Simulation summary

Rb2ZnP2Se6 (P-1), neutral Se vacancy (site 3 of 6), 44-atom cell; N12-SX; calculated widest gap near the Fermi level 2.600 eV; calculated gap between filled and empty levels 2.600 eV
CaSbO4 (P-1), F substituting for O (site 2 of 4), 1 in 16; DFT (r2SCAN) (remark: doubtful); calculated widest gap near the Fermi level 1.295 eV
rhombohedral RbZn2BO3Br2 (R32); r2SCAN0; calculated widest gap near the Fermi level 6.341 eV; calculated gap between filled and empty levels 6.341 eV [measured: optical gap = 5.79 eV (UV absorption edge)]
tetragonal CdHg4Te5 (I-4), neutral cadmium on the tellurium site (next to 4 Hg), 30 atoms/cell; hybrid DFT (HSE06); calculated widest gap near the Fermi level 0.797 eV; calculated gap between filled and empty levels 0.015 eV [measured: undoped Hg0.8Cd0.2Te (alloy, F-43m): band gap = 0.16 eV (298 K, optical absorption)]